Compound & Space group & Case & Method & Remark & Result & measured \\
\hline
tetragonal O₅VW & #107 & - & CHGNet 0.3.0 (machine-learned potential) & - & lowest Γ-point phonon frequency excluding acoustic modes (imaginary reported as negative) -216.2 cm⁻¹ & - \\
ordered AlTe₀.₅Se₀.₅ & - & atomically thin sheet & LDA & - & lowest Γ-point phonon frequency excluding acoustic modes (imaginary reported as negative) 53.34 cm⁻¹ & - \\
Ti3Hf2C2N3 & Imm2 & - & MACE-MPA-0 (machine-learned potential) & - & lowest Γ-point phonon frequency excluding acoustic modes (imaginary reported as negative) 116.1 cm⁻¹ & - \\
trigonal titanium disulphide & #164 & - & PBE+D3(BJ) & - & lowest Γ-point phonon frequency excluding acoustic modes (imaginary reported as negative) 167.3 cm⁻¹ & - \\
NbCrN & P4/nmm & -1.5% biaxial strain in the (001) plane & PET-MAD-S 1.6 (machine-learned potential) & - & lowest Γ-point phonon frequency excluding acoustic modes (imaginary reported as negative) 140.8 cm⁻¹ & - \\
monoclinic AlCoNb₂S₂ & #6 & - & PET-OMat-S (machine-learned potential) & - & lowest Γ-point phonon frequency excluding acoustic modes (imaginary reported as negative) 125.6 cm⁻¹ & - \\
B2 CoGa & - & +2% isotropic strain within the (110) plane & SevenNet-0 (machine-learned potential) & - & lowest Γ-point phonon frequency excluding acoustic modes (imaginary reported as negative) 155.3 cm⁻¹ & - \\
tetragonal Al₅CrCuW & #123 & - & SevenNet-l3i5 (machine-learned potential) & - & lowest Γ-point phonon frequency excluding acoustic modes (imaginary reported as negative) 95.36 cm⁻¹ & - \\
trigonal CuO₃Zn₂ & #156 & - & MACE-MPA-0 (machine-learned potential) & - & lowest Γ-point phonon frequency excluding acoustic modes (imaginary reported as negative) 59.70 cm⁻¹ & - \\
monoclinic F₃Ga₄N₃ & #5 & - & PET-MAD-S 1.6 (machine-learned potential) & - & lowest Γ-point phonon frequency excluding acoustic modes (imaginary reported as negative) 137.6 cm⁻¹ & - \\
rosiaite (lead metaantimonate) & - & - & PBE & - & lowest Γ-point phonon frequency excluding acoustic modes (imaginary reported as negative) 68.66 cm⁻¹; mean clamped-ion dielectric constant 4.442; long-wavelength index of refraction (isotropic average) 2.107; n_e − n_o -0.050 & refractive index = 2.092 (at 589 nm, in the basal plane, immersion in Cargille liquids) \\
cubic Ag₃Bi & #221 & - & PET-OMAD-S (machine-learned potential) & - & lowest Γ-point phonon frequency excluding acoustic modes (imaginary reported as negative) 70.77 cm⁻¹ & - \\
indium monoarsenide & - & +2% isotropic strain within the (110) plane & SevenNet-l3i5 (machine-learned potential) & - & lowest Γ-point phonon frequency excluding acoustic modes (imaginary reported as negative) 190.2 cm⁻¹ & - \\
tetragonal tantalum monoarsenide & #109 & - & r2SCAN & - & lowest Γ-point phonon frequency excluding acoustic modes (imaginary reported as negative) 123.7 cm⁻¹ & - \\
GaIn2Sb2As & P3m1 & - & MACE-MPA-0 (machine-learned potential) & - & lowest Γ-point phonon frequency excluding acoustic modes (imaginary reported as negative) 34.03 cm⁻¹ & - \\
half-Heusler GePtTi & - & -0.5% isotropic strain within the (111) plane & PBE & - & lowest Γ-point phonon frequency excluding acoustic modes (imaginary reported as negative) 192.9 cm⁻¹ & - \\
trigonal Mg₆SSe₄Te & #156 & - & PET-OMat-S (machine-learned potential) & - & lowest Γ-point phonon frequency excluding acoustic modes (imaginary reported as negative) 26.24 cm⁻¹ & - \\
trigonal Cd₂S₃TeZn₂ & #156 & - & PBE & - & lowest Γ-point phonon frequency excluding acoustic modes (imaginary reported as negative) 24.85 cm⁻¹ & - \\
cubic strontium tin oxide & #221 & at the lattice parameters of SrTiO₃ & PBEsol & - & lowest Γ-point phonon frequency excluding acoustic modes (imaginary reported as negative) 132.0 cm⁻¹; mean clamped-ion dielectric constant 3.956; long-wavelength index of refraction (isotropic average) 1.989; n_e − n_o 0.000 & - \\
orthorhombic GeS₈SiSn₂ & #47 & - & SevenNet-0 (machine-learned potential) & doubtful: it relaxed to a cell whose proportions differ from the given one's by over 8% & lowest Γ-point phonon frequency excluding acoustic modes (imaginary reported as negative) -195.9 cm⁻¹ & - \\
tetragonal AsBiCa₄ & #107 & at a pressure of 2 GPa & PBE & - & lowest Γ-point phonon frequency excluding acoustic modes (imaginary reported as negative) 70.49 cm⁻¹ & - \\
monoclinic HfMoN₄V₂ & #10 & - & SevenNet-l3i5 (machine-learned potential) & - & lowest Γ-point phonon frequency excluding acoustic modes (imaginary reported as negative) -161.0 cm⁻¹ & - \\
NaZn2Ge2 & I4/mmm & - & PBEsol & - & lowest Γ-point phonon frequency excluding acoustic modes (imaginary reported as negative) 50.87 cm⁻¹ & - \\
orthorhombic Pb₂S₃Sn & #71 & +1.5% isotropic strain within the (001) plane & PBEsol & - & lowest Γ-point phonon frequency excluding acoustic modes (imaginary reported as negative) -78.50 cm⁻¹ & - \\
tetragonal Fe₄Mn & #139 & - & MEAM (force field) & doubtful: it relaxed to a cell whose proportions differ from the given one's by over 8% & lowest Γ-point phonon frequency excluding acoustic modes (imaginary reported as negative) 98.24 cm⁻¹ & - \\
trigonal Al₄SSeTe₂ & #156 & - & MACE-MPA-0+D3(BJ) (machine-learned potential) & - & lowest Γ-point phonon frequency excluding acoustic modes (imaginary reported as negative) 28.89 cm⁻¹ & - \\
orthorhombic titanium orthosilicate & #65 & -1.5% isotropic strain within the (010) plane & rigid-ion Morse (force field) & - & lowest Γ-point phonon frequency excluding acoustic modes (imaginary reported as negative) 120.3 cm⁻¹ & - \\
cubic Laves phase LuAl2 & Fd-3m & - & PBE & - & lowest Γ-point phonon frequency excluding acoustic modes (imaginary reported as negative) 109.4 cm⁻¹ & - \\
orthorhombic Ba₂BiO₆Ta & #38 & - & MACE-MPA-0 (machine-learned potential) & - & lowest Γ-point phonon frequency excluding acoustic modes (imaginary reported as negative) 13.79 cm⁻¹ & - \\
cubic AgMnPtSn & #216 & - & MACE-MPA-0 (machine-learned potential) & - & lowest Γ-point phonon frequency excluding acoustic modes (imaginary reported as negative) 81.10 cm⁻¹ & - \\
ZrCoP & F-43m & - & PBEsol & - & lowest Γ-point phonon frequency excluding acoustic modes (imaginary reported as negative) 266.8 cm⁻¹; mean clamped-ion dielectric constant 17.46; long-wavelength index of refraction (isotropic average) 4.179; n_e − n_o 0.000 & - \\
lonsdaleite germanium & - & under biaxial strain of +3.6% in the (101̄0) plane, other dimensions fixed & Tersoff (force field) & - & lowest Γ-point phonon frequency excluding acoustic modes (imaginary reported as negative) 109.4 cm⁻¹ & - \\